Computed values

| formula | symmetry | case | expt. | theory | result |
|---|---|---|---|---|---|
| Nb2VN3 | P-6m2 | - | - | PBEsol | ρ0 × λ (∥ c) 94.28 10⁻¹⁶ Ω m² |
| bcc tantalum metal | - | at 12 GPa | Ta (Im-3m) at ambient pressure: longitudinal speed of sound 4159 m/s (293 K), transverse speed of sound 2 km/s (293 K), Debye temperature 245 K (representative value) | PET-OMAD-S (machine-learned potential) | longitudinal acoustic velocity (polycrystalline average) 3.814 km s⁻¹; transverse wave speed cT in a polycrystalline solid 1.337 km s⁻¹; Debye temperature derived from elastic moduli 177.3 K |
| NbRu3Al2 | P-3m1 | - | - | PET-OMAD-S (machine-learned potential) | modulus of rigidity (Hill average) 111.3 GPa; VRH Young's modulus 285.4 GPa; C11 369.8 GPa; C12 140.1 GPa; C13 143.7 GPa; C33 367.0 GPa |
| δ-hafnium mononitride | - | at 1.5 GPa | HfN (Fm-3m) at ambient pressure: volume 11.53 Å³/atom (diffraction) | r2SCAN | volume per atom 12 A^3/atom |